CuNi3Sn3 (Cm, #8) was studied in r²SCAN, where its mean distance from the Cu site to its 12 nearest neighbours equals 2.907 Å.

Within MACE-MPA-0 (machine-learned potential), ordered Sn0.5Si3.5C (Cm, #8) is found to have an energy of formation of 0.3 eV/atom.

Within PBEsol+D3(BJ), C6H8O4 (P1, #1) (pressurized to 1 GPa) is found to have a hole mass (harmonic mean over directions) of 4.149 m_e.

Within GFN1-xTB (tight binding), NbWMoS6 (P3m1) (-1.5% uniaxial strain along [11-20]) (remark: doubtful: it relaxed to a cell whose proportions differ from the given one's by over 8%) is found to have a volume of 17 Å³/atom.

Ba2SrCu3As3 (R32) (R32 order with 58% unlike pairs) was studied in r²SCAN, where its volume equals 24 Å³/atom.

La2YScO6 (P-6m2, #187) was studied in mTASK, where its computed smallest direct gap equals 3.440 eV.

When C12H6Se6 (C2/c) at ambient pressure is measured, the volume is 16.01 Å³/atom (295 K, diffraction). C12H6Se6 (C2/c, #15) (pressurized to 2 GPa) was studied in rVV10, where its volume equals 13 Å³/atom.

Within r²SCAN, Hf2OCl5 (I4/mmm, #139) (ε_biax = +2% in the (001) plane, all other strains zero) is found to have a density of states within about 0.2 eV of the Fermi level of 0.343 states/eV per atom, an energy relative to the unstrained cell of 9.996 meV/atom and a mean in-plane stress, positive in tension of 2.896 GPa.

Within GAM, W2Mo2CrN5 (P3m1, #156) (ε_[0001] = -0.75%, uniaxial) is found to have a volume of 10 Å³/atom.

Within HSE06, BaNiCl6 (R-3m) (at 4 GPa) is found to have an onset of strong absorption (10 per μm) of 1.516 eV, a reflectance at 589 nm of 37.87 %, a refractive index at 589 nm of 3.308, an extinction coefficient at 589 nm of 1.654, a refractive index at 193 nm of 1.407 and an extinction coefficient at 193 nm of 0.216.

Within r²SCAN, Ba3Ag2Bi4 (C2/m) is found to have a bulk modulus of 33 GPa.

Within HSE06, Y2SeH4 (R-3m, #166) (in the La2SeH4 lattice) is found to have a computed band gap of 2.1 eV.

Li3AsO4 (P-43n) (-3% biaxial strain in the (001) plane) was studied in PBEsol, where its onset of strong absorption (10 per μm) equals 4.833 eV, its reflectance at 589 nm equals 9.126 %, its refractive index at 589 nm equals 1.866, its extinction coefficient at 589 nm equals 0.000, its refractive index at 193 nm equals 2.075 and its extinction coefficient at 193 nm equals 0.802.

Within HSE06, Fe3N2 (I4/mmm, #139) (ISPIN = 1) is found to have a computed band gap of 0.0 eV.

Ga2Al2PSb3 (C2) was studied in HSE06, where its computed band gap equals 1.4 eV.

Tl4Sb3PS4 (Cm, #8) was studied in LDA, where its density of states within about 0.4 eV of the Fermi level equals 0.211 states/eV per atom.